{"formula": "AlLi5Mg2P4", "sg": "I-42m", "xc": "r2SCAN meta-GGA", "magnetic moment [μB per atom]": 0.00}
{"formula": "Pd5Zn2", "sg": "I4/mmm", "case": "(1 1 0)-oriented surface", "xc": "DFT-LDA", "surface energy [J/m²]": 1.91}
{"formula": "Au2In3K", "sg": "P6/mmm", "xc": "DFT (PBEsol)", "shear modulus [GPa]": 17, "Young's modulus [GPa]": 46}
{"formula": "As2CsGaK6", "sg": "C2/m", "xc": "r2SCAN meta-GGA", "formation energy [eV per atom]": -0.35}
{"formula": "BCuTe2", "sg": "I-42d", "case": "carriers: holes", "xc": "full matrix elements in PBEsol, on HSE06's bands", "hole mobility from full matrix elements [cm²/(V s)]": 3400}
{"formula": "Ca4CrO12V3", "sg": "P-1", "xc": "r²SCAN+U", "largest atomic moment [μB]": 2.28, "magnetisation [T]": 0.00, "lead of parallel spins over the best other order [meV per magnetic atom]": -20}
{"formula": "Al2Ge4O9", "sg": "R3", "xc": "HSE06 hybrid DFT", "theoretical band gap [eV]": 4.49}
{"formula": "CaMgTe2", "sg": "P-3m1", "case": "bands: hse06, direction: fastest, kelvin: 300, field: 100, length: 50", "xc": "ensemble Monte Carlo (on r²SCAN's valleys corrected by HSE06)", "maximum drift velocity of electrons [10⁷ cm/s]": 1.02, "field at which electrons reach 90% of their maximum velocity [kV/cm]": 120, "drift velocity of electrons at 100 kV/cm [10⁷ cm/s]": 0.83, "mean energy of electrons at 100 kV/cm [eV]": 0.088, "mean velocity of electrons over their first 50 nm at 100 kV/cm [10⁷ cm/s]": 0.79, "electron mobility along the field by Monte Carlo [cm²/(V s)]": 110}
{"formula": "NO5Ta2Y", "sg": "Pc", "xc": "HSEsol", "theoretical least direct gap [eV]": 4.30, "density [g/cm³]": 8.41, "energy above competing phases [meV/atom]": 56}
{"formula": "F6OW", "sg": "Cm", "case": "(2 0 1)-oriented surface", "xc": "r²SCAN+U+rVV10", "surface energy [J/m²]": 0.12}
{"formula": "YHf3O3N3", "sg": "R-3", "case": "(40-41) surface", "xc": "r2SCAN meta-GGA", "ionization energy [eV]": 5.04}
{"formula": "CuMg2", "sg": "Fddd", "xc": "r2SCAN meta-GGA", "volume [Å³ per atom]": 17.7, "experiment": "volume = 18.22 Å³/atom (diffraction)"}
{"formula": "N8TaZr7", "sg": "Fm-3m", "xc": "linear response in r²SCAN", "electron-phonon coupling λ": 1.12}
{"formula": "ordered BeTe0.8Se0.2", "sg": "I-4m2", "case": "temperature: 300", "xc": "r²SCAN+rVV10", "lattice thermal conductivity in its best direction at 300 K by the Boltzmann equation in r2SCAN [W/(m K)]": 48.30, "mean lattice thermal conductivity with one isotope of each element at 300 K by the Boltzmann equation in r2SCAN [W/(m K)]": 59.78, "share of the heat-carrying phonons' scattering that is by four-phonon collisions at 300 K by the Boltzmann equation in r2SCAN [%]": 7.0, "free path beyond which half of the heat is carried at 300 K by the Boltzmann equation in r2SCAN [nm]": 129.6, "lattice thermal conductivity along a at 300 K by the Boltzmann equation in r2SCAN [W/(m K)]": 48.30, "lattice thermal conductivity along b at 300 K by the Boltzmann equation in r2SCAN [W/(m K)]": 48.30}
{"formula": "Ho2Ir", "sg": "Pnma", "xc": "r2SCAN meta-GGA", "spin polarisation of the current, negative for the minority spin [%]": 0.00, "lowest plasma frequency of any direction [eV]": 2.04, "highest plasma frequency of any direction [eV]": 3.71, "resistivity times mean free path [10⁻¹⁶ Ω m²]": 18.9, "resistivity times mean free path, along the best axis [10⁻¹⁶ Ω m²]": 11.6, "resistivity times mean free path, along the worst axis [10⁻¹⁶ Ω m²]": 35.1}
{"formula": "BiRuTe", "sg": "P21/c", "xc": "rev-vdW-DF2", "density [g/cm³]": 10.23, "energy above competing phases [meV/atom]": 7}